rocksalt lead telluride, +2% (001) biaxial strain | PBEsol (remark: without LO-TO splitting) | top optical phonon 46 cm⁻¹ [experimental value: unstrained PbTe (Fm-3m): highest zone-centre phonon = 31.69 cm⁻¹ (300 K, zone-centre TO phonon)]
AgAuMgSn in F-43m, fixed LiMgAuSn cell | SCAN | density of states within about 0.2 eV of the Fermi level 0.238 states/eV per atom | mean Fermi velocity 9.597 10⁵ m/s
Ba3ZrTi2O9 in Amm2 | r2SCAN (remark: doubtful) | hole mass (harmonic mean over directions) 1.450 m_e
O9ReW2 in P-3m1 | SCAN | volume 13.5 Å³ per atom
AgCu2Pt in F-43m, under 6 GPa | PBEsol | density of states within about 0.2 eV of the Fermi level 0.304 states/eV per atom | mean Fermi velocity 8.215 10⁵ m/s
Cu2La2O6Sr in I4/mmm | PBE | energy of formation -2.34 eV per atom
Mg3S2Se in R3 | r2SCAN | density 2.521 g/cm³ | mean distance to the nearest neighbour 2.466 Å | lattice constant a 7.075 Å | lattice constant c 19.69 Å | mean distance from the Mg site to its 4 nearest neighbours 2.490 Å
tetragonal strontium bismuth tantalate, under 6 GPa | r2SCAN | lattice constant a 3.883 Å | lattice constant c 24.00 Å | density 9.281 g/cm³ | mean distance to the nearest neighbour 2.090 Å | shortest distance from Bi to its first shell of neighbours 2.285 Å | longest distance from Bi to its first shell of neighbours 2.285 Å [experimental value: SrBi2Ta2O9 (orthorhombic layered perovskite, Cmc21) at ambient pressure: density = 8.785 g/cm³ (theoretical density from lattice constants); SrBi2Ta2O9 (I4/mmm) at ambient pressure: a = 3.927, c = 25.142 Å (diffraction)]